Within PBE0, C5Si3 in P-43m is found to have a computed smallest direct gap of 3.014 eV.

HfO4Sn in Cmmm ((010) biaxial strain, ε∥ = +1.6%, ε⊥ = 0) was studied in revPBE, where its computed smallest direct gap equals 2.174 eV.

LaLuO3 in P3m1 (+1% biaxial strain in the (0001) plane) was studied in HSE06@PBE, where its computed smallest direct gap equals 5.989 eV. As measured, unstrained LaLuO3 (perovskite, Pnma) has an optical gap of 5.6 eV.

Within LDA, monoclinic InSe in C2/m is found to have a computed smallest direct gap of 0.873 eV. As measured, InSe (layered) has a smallest direct gap of 1.42 eV (optical).

Within HSE03, KMoS2 in P-1 (uniaxially strained by +1% along [100]) is found to have a computed smallest direct gap of 1.256 eV.

Within PBEsol+D3, CdTe2Zn in R3m is found to have a computed smallest direct gap of 0.903 eV.

Within LDA, PtS4Zr in P3m1 is found to have a computed smallest direct gap of 1.017 eV.

AlB3N4 in Imm2 (at 6 GPa) was studied in GFN1-xTB (tight binding), where its computed smallest direct gap equals 1.934 eV.

Within PBE, GeO8PbSi2 in Pm (with the lattice vectors of WGeSi2O8) is found to have a computed smallest direct gap of 1.260 eV.

B1 sodium chloride was studied in revPBE, where its computed smallest direct gap equals 5.042 eV. In experiments on it, the band gap is 8.5 eV (rock-salt, approximate).

α-lanthanum sulfide ((001) biaxial strain, ε = +1%) was studied in HSE03, where its computed smallest direct gap equals 1.415 eV. In the lab, unstrained La2S3 (γ, Th3P4-defect structure, I-43d) shows an optical gap of 2.9 eV.

InPS4 in I-4 (uniaxially strained by +1% along [100]) was studied in GLLB-SC, where its computed smallest direct gap equals 4.117 eV. In the lab, unstrained InPS4 (I-4) shows a band gap of 3.44 eV.

Within HSE06, HfNF in F-43m is found to have a computed smallest direct gap of 5.697 eV.

TiO2 (titanium dioxide) in Fd-3m was studied in PBEsol, where its computed smallest direct gap equals 3.330 eV. In the lab, TiO2 (anatase, I41/amd) shows a smallest direct gap of 3.98 eV (experiment quoted from earlier work).

Within HSE06@PBE, Ge4S2SeTe in Pm (+1% biaxial strain in the (001) plane) is found to have a computed smallest direct gap of 1.259 eV.

Al2GaN3 in Immm (uniaxially strained by +1.6% along [100]) was studied in HSE06@PBE, where its computed smallest direct gap equals 4.034 eV. Experiment gives Al2GaN3 (alloy, P63mc) a band gap of 4.87 eV (film, optical transmittance and reflectance).